First-principles data

Formula	Space group	System	Method	Remark	Result	observed
rutile GeO2	P42/mnm	(100) surface, 9.0 Å film	PBEsol+D3(BJ)	-	theoretical E_g (direct) 1.895 eV	bulk GeO2 (rutile, P42/mnm): band gap = 4.68 eV (10 K, optical absorption)
LiAl	No. 141	neutral aluminum on the lithium site (Al_{Li}), (001)-oriented, in-plane biaxial strain of -0.75%, supercell size 32 atoms	AM05	-	density of states N(E) averaged over approximately E_F ± 0.4 eV 0.226 states/eV per atom	-
TiSnS2Se2	No. 12	2D sheet, 2-layer	PBEsol	-	density of states N(E) averaged over approximately E_F ± 0.2 eV 0.244 states/eV per atom	-
VTaC2	No. 141	substitutional manganese impurity at the tantalum site (Mn_{Ta}), substitution level 1/8	PBEsol	-	lattice constant a 4.287 Å; lattice parameter c 8.531 Å; average nearest-neighbor distance at the 6-coordinate dopant site 2.091 Å; ΔV/V (per-atom volumes) -1.644 %	-
Ru2PS2Br	No. 4	substitutional selenium impurity at the bromine site (Se_{Br}), substitution level 1/4	PBEsol	doubtful	density of states N(E) averaged over approximately E_F ± 0.4 eV 0.278 states/eV per atom	-
alpha-TiO(1 0 0)	No. 12	14.1 Å thick	PBEsol	-	surface energy per unit area 2.5 J m-2	-
Nb3S4	No. 176	neutral interstitial niobium (Nb_{i}), 28-site supercell	PBE	-	density of states N(E) averaged over approximately E_F ± 0.4 eV 0.432 states/eV per atom	-
LiBSe2(11-20)	No. 156	5.3 Å thick	HSE06@PBE	-	theoretical energy band gap 2.1 eV	-
Ba2SrSi6	P-1	neutral Si vacancy (site 1 of 3), 36-atom cell, from the pure elements	r2SCAN	-	formation energy 1.1 eV	-
Zn2InAl3O8	No. 1	neutral oxygen vacancy defect (Vac_{O}) (site 5 of 8), 28-atom supercell, elemental reference states	MACE-MPA-0 (machine-learned potential)	-	formation energy 4.9 eV	-
BeZnO2	I-42d	(110) surface, 9.1 Å film	HSE06@PBE	-	VBM depth below vacuum 7.8 eV	-
Mo2SeTe3	No. 156	substitutional antimony impurity at the tellurium site (Sb_{Te}) (site 3 of 3), substitution level 1/12	PBEsol	doubtful: it includes the strain energy of another functional's geometry	substitutional energy 1.1 eV	-
CdHgCl4	No. 12	2D sheet, 2-layer	HSEsol	-	VBM depth below vacuum 8.6 eV	-
FeCo3PtNi3	No. 115	substitutional copper impurity at the cobalt site (Cu_{Co}) (next to 4 Co, 4 Ni and 4 Pt), substitution level 1/12	r2SCAN	-	density of states N(E) averaged over approximately E_F ± 0.4 eV 0.772 states/eV per atom; spin polarization ratio near the Fermi energy -64.44 %; total spin moment per cell 42.19 μB; maximum local spin moment 2.987 μB	-
CoNi2Si6(10-10)	No. 164	6.5 Å thick	LDA	-	work function Φ 5.0 eV	-
Pb8SSe3Te4	No. 12	-	PET-MAD-S 1.6 (machine-learned potential)	-	compression modulus 44 GPa	-
ZrTiO4(1 0 0)	No. 51	3.9 Å thick	r2SCAN	-	surface energy per unit area 0.8 J m-2	-
Al2O3	R-3	N substituting for O, 1 in 24	r2SCAN	-	lattice constant a 4.815 Å; lattice parameter c 13.40 Å; average nearest-neighbor distance at the 4-coordinate dopant site 1.976 Å; ΔV/V (per-atom volumes) 0.676 %	-
CdMnSe2	No. 8	substitutional chlorine impurity at the selenium site (Cl_{Se}) (next to 3 Cd and 1 Mn), substitution level 1/16	r2SCAN	-	lattice constant a 7.315 Å; cell length b 4.264 Å; lattice parameter c 7.383 Å; average nearest-neighbor distance at the 4-coordinate dopant site 2.726 Å; ΔV/V (per-atom volumes) 0.840 %	-
RhPb2	No. 140	-	PBEsol	-	density of states N(E) averaged over approximately E_F ± 0.2 eV 0.543 states/eV per atom	-
zinc blende ZnO(1 1 0)	-	11.3 Å thick	LDA	-	VBM depth below vacuum 6.3 eV	ZnO (P63mc): ionisation energy = 7.4 eV
HfZrN2	No. 123	-	PBE	-	lowest Γ-point phonon frequency excluding acoustic modes (imaginary reported as negative) 171.4 cm^-1	-
MgAl7P8	No. 115	distant dopant pair	PBEsol	-	shortest Mg–Mg distance 5.578 Å	-
ZrSi2-type HfSi2(0 0 1)	-	5.5 Å thick	PW91	-	work function Φ 4.2 eV	HfSi2 (Cmcm): work function = 4.51 eV (298 K)
TiN(1 1 0)	-	5.9 Å thick	WC	-	work function Φ 3.1 eV	TiN (Fm-3m): work function = 4.5 eV (approximate value)
HfZrTi4N6	No. 2	neutral nitrogen vacancy defect (Vac_{N}) (next to 6 Ti), 24-site supercell	r2SCAN	-	average outward movement of the atoms coordinating the defect site 0.078 Å; displacement d_max of the most displaced host atom 0.081 Å	-
Ga8P6AsSb	Cm	-	PBE	-	formation energy from the elements -0.3 eV per atom	-
LuGa3	Pm-3m	neutral Ga interstitial, 32-atom cell, Lu-rich	SCAN	doubtful: it includes the strain energy of another functional's geometry	formation energy 1.6 eV	-
wurtzite SiC	-	-	HSE06@PBE	-	theoretical energy band gap 3.2 eV	band gap = 3.3 eV (2H)
In3GaTe4	No. 6	-	r2SCAN+D3(BJ)	-	mean atomic volume 34 A^3/atom	-
VNbO4	No. 44	-	PBEsol	-	mean atomic volume 18 A^3/atom	-
PbGe2C(11-20)	No. 187	7.9 Å thick	LDA	-	density of states N(E) averaged over approximately E_F ± 0.2 eV 0.356 states/eV per atom	-